Within HSE06, ZrHgS₂ (R3̄m) is found to have a computed minimum direct band gap of 0.878 eV.
Within r2SCAN, LaRuSn₃(100) surface (I4mm) (7.1 Å slab) is found to have an avg. NN distance r_NN of 2.743 angstrom, a film thickness t from the outermost nuclear positions of 5.106 angstrom and a minimum nearest-neighbour distance of 2.530 angstrom.
Within r2SCAN+rVV10, Te substituting for S (site 1 of 2) in GaPO2S2 (P1) (1 in 12) is found to have a computed maximum gap around the Fermi energy of 3.040 eV and a computed energy separation between the highest filled and lowest empty states of 3.040 eV.
The neutral cadmium vacancy (next to 2 S, 1 Se and 1 Te) in Cd₆S₂Se₃Te (P31m) (36-atom host supercell) was studied in BLYP+D3 (remark: doubtful: the moment doesn't fit the electron count, so bands are partly filled on this k-mesh), where its computed maximum gap around the Fermi energy equals 0.836 eV and its computed energy separation between the highest filled and lowest empty states equals 0.000 eV.
The (110) surface of ScTa4Fe5 (P4/mmm) (6.4 Å film) was studied in HISS (remark: doubtful), where its vacuum work function equals 4.45 eV.
Within LDA, the (001) surface of YCo4Sn2Ge4 (I-42m) (12.5 Å film) (remark: doubtful: it includes the strain energy of another functional's geometry) is found to have a surface energy γ of 1.52 J m-2.
Substitutional tin on the iron site in FeAl₆ (Cmcm) (25% Sn substitution) was studied in LDA, where its average DOS within approximately ±0.4 eV of the Fermi level equals 0.441 states/eV per atom.
Substitutional cobalt on the magnesium site in B4 MgSe (1 out of 24) was studied in LDA, where its total magnetic moment per cell equals 3 μB and its maximum spin magnetic moment on a single atom equals 2.313 μB.
Within PBEsol, a (001) surface slab of NbNi₃ (thickness ≈ 14 Å, Sn substituted for the outermost Nb) is found to have an avg. NN distance r_NN of 2.477 angstrom, a vertical distance between the top and bottom atoms of 12.29 angstrom and a substituent–host NN distance in the slab of 2.550 angstrom.
BiInO₃(010) surface (Pna2₁) (5.6 Å slab) was studied in PBEsol, where its CBM depth below vacuum equals 2.64 eV.
MgGeAsP (I212121) was studied in PET-OMAD-S (machine-learned potential), where its polycrystalline shear modulus in the Voigt-Reuss-Hill approximation equals 26.81 GPa, its VRH Young's modulus equals 69.95 GPa, its maximum zone-centre vibrational frequency of the computational cell equals 359.4 cm^-1, its Hill-averaged Poisson ratio equals 0.305, its longitudinal sound speed in the polycrystalline material equals 5.128 km/s and its polycrystalline transverse sound velocity equals 2.718 km/s.
Within PET-MAD-S 1.6 (machine-learned potential), ScSe (Cmcm) is found to have a volume of 20.3 Å³/atom. In experiments on ScSe (Fm-3m), the volume is 20.09 Å³/atom (diffraction).
AcGaF6 (R-3m) was studied in PET-MAD-S 1.6 (machine-learned potential), where its C44 equals 41.13 GPa, its Hill-averaged Poisson ratio equals 0.289, its longitudinal sound speed in the polycrystalline material equals 5.109 km/s, its polycrystalline transverse sound velocity equals 2.785 km/s and its Debye temperature from elastic wave velocities equals 396.6 K.
Within r2SCAN, SnGe₄Si(010) surface (Cm) (6.1 Å film with H-terminated surfaces) is found to have an ionisation energy of 4.74 eV.
Within PBEsol, ScZrAl(100) surface (I4mm) (11.0 Å slab) is found to have a vacuum work function of 3.56 eV.
ordered Ba₁.₅Sr₀.₅Bi₂O₅ (Pmc2₁) was studied in MACE-MPA-0 (machine-learned potential), where its energy of mixing ΔE_mix (reference states: Sr₂Bi₂O₅ and Ba₂Bi₂O₅, both in space group Pnma) equals 1.509 meV/atom.